Computed values

When a (100)-oriented InGaN2 surface in Pmn21, orthorhombic (10.2 Å film) is calculated with HSE06@PBE, the calculated VBM–CBM gap is 1.66 eV. As measured, In0.5Ga0.5N (alloy, wurtzite, P63mc) has a band gap of 1.75 eV (film, 295 K, optical absorption).

We ran PBEsol on SnGe2 in P3m1, trigonal and found that its calculated VBM–CBM gap is 0.00 eV.

We ran r2SCAN+rVV10 on the (10-10) surface of dhcp Pd in P63/mmc (9.5 Å film) and found that its calculated VBM–CBM gap is 0.00 eV. Experiment gives bulk Pd (Fm-3m) a band gap of 0 eV (a metal, no gap).

When Nb2SC MAX phase in P63/mmc is calculated with PBEsol, the enthalpy of formation is -0.95 eV per atom.

When In2Ga3AlSb5As in Cm is calculated with r2SCAN+rVV10 (remark: doubtful: it includes the strain energy of another functional's geometry), the enthalpy of formation is -0.20 eV per atom.

When a (001)-oriented HfZr2N3 surface in I4/mmm, tetragonal (13.7 Å film) is calculated with PBE, the mean nearest-neighbour distance is 2.239 Å, the vertical distance between the film's topmost and bottommost nuclei is 11.52 Å and the smallest interatomic separation is 2.150 Å.

When Sr2HfSnO6 in I4/m, tetragonal is calculated with LDA (remark: doubtful), the directional harmonic mean hole mass ⟨1/mh*⟩⁻¹ is 2.563 m0.

We ran Stillinger-Weber (force field) on Cd3SSeTe in P3m1, trigonal and found that its volume is 28.6 Å³/atom.

When a (100)-oriented ZrBrCl surface in P4/nmm, tetragonal (7.0 Å film) is calculated with PBE, the γ_surf is 0.06 J/m^2.

When the point defect V_Pd× (next to 12 Pd) in LiPd7 in Fm-3m, cubic (32-atom cell, Pd-rich) is calculated with PET-OMAD-S (machine-learned potential), the defect formation enthalpy ΔHf is 1.81 eV.

We ran PBE on TaGeSi in I4mm, tetragonal and found that its cell length a is 3.345 Å, its c lattice constant is 8.369 Å, its calculated density is 9.987 g cm⁻³, its mean nearest-neighbour distance is 2.734 Å and its average distance from Ta to its 10 nearest neighbors is 2.753 Å.

When CoNi4Si10 in C2/m, monoclinic is calculated with vdW-DF2, the density of electronic states g(E) within roughly 0.4 eV on either side of the Fermi level is 0.283 states/eV per atom.